First-principles data

1. CoPt4Ni (P4/mmm): PBEsol+SOC density of states within about 0.2 eV of the Fermi energy 1.294 states/eV per atom, largest single-site spin moment (m_max) 1.899 Bohr magnetons, maximum absolute local orbital moment 0.057 Bohr magnetons
2. W2RuNi (Pmm2), +1% uniaxial strain along [001]: DFT-PBEsol (remark: doubtful: the average over energy may be far from the value at the Fermi level itself, and can even change the other way) density of states within about 0.2 eV of the Fermi energy 0.913 states/eV per atom
3. Zr3SiSe (Cmcm), +0.8% biaxial strain in the (001) plane: HISS density of states within about 0.2 eV of the Fermi energy 0.259 states/eV per atom, strain energy 1.601 meV atom⁻¹, direction-averaged in-plane stress σip (positive for tension) 1.465 GPa
4. Zr2CdZn6 (P6/mmm): DFT-HSE06 density of states within about 0.2 eV of the Fermi energy 0.380 states/eV per atom
5. GaAl2PN2 (P3m1): MVS density of states within about 0.2 eV of the Fermi energy 0.068 states/eV per atom
6. HfTaW2Si2 (Fmm2): revTPSS density of states within about 0.2 eV of the Fermi energy 0.723 states/eV per atom
7. CoCN2 (cobalt carbodiimide) (P6_3/mmc): DFT-r2SCAN density of states within about 0.2 eV of the Fermi energy 0.335 states/eV per atom
8. Ta2Li (P2_1/m), at 10 GPa: DFT-r2SCAN density of states within about 0.2 eV of the Fermi energy 0.812 states/eV per atom
9. B11 TiAu (P4/nmm): MS-PBEl density of states within about 0.2 eV of the Fermi energy 0.513 states/eV per atom, ⟨vF⟩ 4.232 10⁵ m/s
10. RhCu2Al4 (Cmmm): DFT-PBEsol density of states within about 0.2 eV of the Fermi energy 0.242 states/eV per atom, GH 85.28 GPa, aggregate Young's modulus Y (VRH) 212.6 GPa, Poisson's ratio νH in the Hill approximation 0.246, polycrystalline longitudinal elastic wave velocity vl 6.692 km/s, aggregate shear-wave velocity VS 3.883 km/s
11. Ti3In (I4/mmm): DFT-PBEsol density of states within about 0.2 eV of the Fermi energy 0.955 states/eV per atom, ⟨vF⟩ 2.397 10⁵ m/s, unscreened plasma energy averaged over polarisation directions 3.213 eV, basal-plane Drude plasma energy ħω_p 3.707 eV, ωp ∥ c 1.870 eV, directionally averaged resistivity–mean free path product 14.56 10⁻¹⁶ Ω m²
12. Ga3AlN3As (P3m1): AM05 density of states within about 0.2 eV of the Fermi energy 0.132 states/eV per atom
13. Mg2Pd (I4/mcm): N12-SX (remark: doubtful) density of states within about 0.2 eV of the Fermi energy 0.182 states/eV per atom
14. YInCu (I4mm): HSE12s density of states within about 0.2 eV of the Fermi energy 0.456 states/eV per atom, ⟨vF⟩ 6.247 10⁵ m/s
15. YCo4Ga (F-43m): DFT-HSE06 density of states within about 0.2 eV of the Fermi energy 0.332 states/eV per atom, near-EF spin polarization 16.02 %, largest single-site spin moment (m_max) 2.062 Bohr magnetons; vs experiment: YCo4Ga (alloy, P6/mmm): ordered moment = 0.9 μB (for Co, 293 K, neutron powder diffraction)
16. BaFeO3 (Pm-3m), -2.25% biaxial strain in the (001) plane, other dimensions held: BEEF-vdW density of states within about 0.2 eV of the Fermi energy 0.239 states/eV per atom, near-EF spin polarization -20.79 %, largest single-site spin moment (m_max) 2.872 Bohr magnetons, strain energy 13.47 meV atom⁻¹, direction-averaged in-plane stress σip (positive for tension) -8.015 GPa
17. LaTiPt2Al (I-4m2), on the lattice of SrTiPt2Al: WC density of states within about 0.2 eV of the Fermi energy 1.095 states/eV per atom
18. ZrRuSn (P-62m), on the lattice of ZrRuAl: WC density of states within about 0.2 eV of the Fermi energy 0.683 states/eV per atom, largest single-site spin moment (m_max) 0.000 Bohr magnetons
19. Ta2WN3 (Amm2): HISS+SOC density of states within about 0.2 eV of the Fermi energy 0.247 states/eV per atom
20. Zr2MoAu (P4/mmm): vdW-DF-cx density of states within about 0.2 eV of the Fermi energy 0.789 states/eV per atom, ⟨vF⟩ 3.971 10⁵ m/s
21. CoAl3 (P4/mmm), on the lattice of TiAl3: DFT-r2SCAN density of states within about 0.2 eV of the Fermi energy 0.422 states/eV per atom, ⟨vF⟩ 6.611 10⁵ m/s, unscreened plasma energy averaged over polarisation directions 6.602 eV, basal-plane Drude plasma energy ħω_p 6.778 eV, ωp ∥ c 6.234 eV, directionally averaged resistivity–mean free path product 9.817 10⁻¹⁶ Ω m²
22. NbW3 (P4/mmm): DFT-PBEsol density of states within about 0.2 eV of the Fermi energy 0.400 states/eV per atom, ⟨vF⟩ 7.915 10⁵ m/s, GH 127.6 GPa, aggregate Young's modulus Y (VRH) 333.1 GPa, c11 484.9 GPa, c12 186.8 GPa
23. LaPtGe3 (I4mm), -1.5% uniaxial strain along [001]: DFT-r2SCAN density of states within about 0.2 eV of the Fermi energy 0.263 states/eV per atom, strain energy 1.862 meV atom⁻¹, σ (uniaxial, tension positive) -1.948 GPa
24. Gd2MnFe2 (Immm), at 7.5 GPa: DFT-PBEsol density of states within about 0.2 eV of the Fermi energy 1.033 states/eV per atom, near-EF spin polarization 0.84 %, largest single-site spin moment (m_max) 7.073 Bohr magnetons
25. Pt2CuAl4 (P4/mmm): DFT-PBEsol density of states within about 0.2 eV of the Fermi energy 0.295 states/eV per atom, GH 51.80 GPa, aggregate Young's modulus Y (VRH) 139.9 GPa, c11 249.5 GPa, c12 75.20 GPa, c13 140.1 GPa
26. Mg3ZrRh4 (P4/mmm): DFT-r2SCAN density of states within about 0.2 eV of the Fermi energy 0.356 states/eV per atom
27. PbSi3CGe3 (Amm2), +2.25% biaxial strain in the (010) plane, other dimensions held: DFT-PBEsol density of states within about 0.2 eV of the Fermi energy 0.286 states/eV per atom, strain energy 8.217 meV atom⁻¹, direction-averaged in-plane stress σip (positive for tension) 2.984 GPa
28. TiWS3Se (P3m1): rVV10 density of states within about 0.2 eV of the Fermi energy 0.421 states/eV per atom, GH 26.75 GPa, aggregate Young's modulus Y (VRH) 68.49 GPa, c11 171.1 GPa, c12 51.48 GPa, c13 12.77 GPa
29. Ru4RhAl5 (P4/mmm): r²SCAN+rVV10 density of states within about 0.2 eV of the Fermi energy 0.618 states/eV per atom
30. Y4SbP2Se (P2/m), on the lattice of Y4AsP2Se: BEEF-vdW density of states within about 0.2 eV of the Fermi energy 0.247 states/eV per atom
31. CoPdAg2In (P3m1), +0.8% biaxial strain in the (0001) plane: LDA (VWN) density of states within about 0.2 eV of the Fermi energy 1.345 states/eV per atom, near-EF spin polarization -71.82 %, largest single-site spin moment (m_max) 1.784 Bohr magnetons
32. Zr5Mo (C2/m), +2.4% biaxial strain in the (001) plane: DFT-PBEsol density of states within about 0.2 eV of the Fermi energy 1.367 states/eV per atom, strain energy 11.91 meV atom⁻¹, direction-averaged in-plane stress σip (positive for tension) 3.573 GPa